{"formula": "Sr₃PbO (strontium lead oxide)", "sg": "P6₃/mmc", "xc": "DFT (r2SCAN)", "formation energy from the elements [eV atom⁻¹]": -1.64}
{"formula": "LiInSi", "sg": "F-43m", "case": "gap: G0W0, wavelength: 365, period: 100, width: 30, height: 150", "xc": "r2SCAN with the gap of G0W0@r2SCAN, with independent particles", "thin-film refractive index (n) at λ = 365 nm": 4.48, "optical constant k of the film at 365 nm": 3.03}
{"formula": "Co-Pt compound CoPt", "sg": "Pmma", "case": "(101) slab", "xc": "DFT (r2SCAN)", "E_surf [J/m²]": 2.04}
{"formula": "CsZnIn₂P₃ (cesium zinc indium phosphide)", "sg": "Ama2", "xc": "DFT (r2SCAN)", "B0 [GPa]": 54}
{"formula": "Mg₁₁Ba₂Tl₂Sb₂F₃₄", "sg": "P1̄", "xc": "DFT (r2SCAN)", "volumetric mass density [g cm⁻³]": 4.50, "energy above the lowest-energy combination of other phases [meV/atom]": 83, "E_coh per atom [eV atom⁻¹]": 4.67}
{"formula": "Na₂AuP (sodium gold phosphide)", "sg": "P6₃/mmc", "xc": "hybrid DFT (HSE06)", "V/N [Å³/atom]": 19.9}
{"formula": "Cu2O", "sg": "Pn-3m", "case": "carriers: electrons", "xc": "full matrix elements in PBEsol, on HSE06's bands", "μn computed using full matrix elements [cm² V⁻¹ s⁻¹]": 330}
{"formula": "Mg-Cu-Ga compound MgCu₆Ga₆", "sg": "Immm", "xc": "DFT (r2SCAN)", "volumetric mass density [g cm⁻³]": 7.48, "energy above the lowest-energy combination of other phases [meV/atom]": 25, "E_coh per atom [eV atom⁻¹]": 3.37, "DOS at the Fermi level [per eV per atom]": 0.29}
{"formula": "AgGeO(AsO4)", "sg": "Pna21", "xc": "r2SCAN+rVV10", "V/N [Å³/atom]": 12.5}
{"formula": "Cs3NaCuSiAs3", "sg": "P-6", "xc": "r2SCAN+rVV10", "total magnetic moment per atom [Bohr magnetons per atom]": 0.00}
{"formula": "VReS₄ (vanadium rhenium sulfide)", "sg": "Pnma", "xc": "r2SCAN+rVV10", "total magnetic moment per atom [Bohr magnetons per atom]": 0.00}
{"formula": "D88 Zr₅Si₃", "xc": "DFT (r2SCAN)", "V/N [Å³/atom]": 19.3, "observed": "volume = 18.71 Å³/atom (diffraction)"}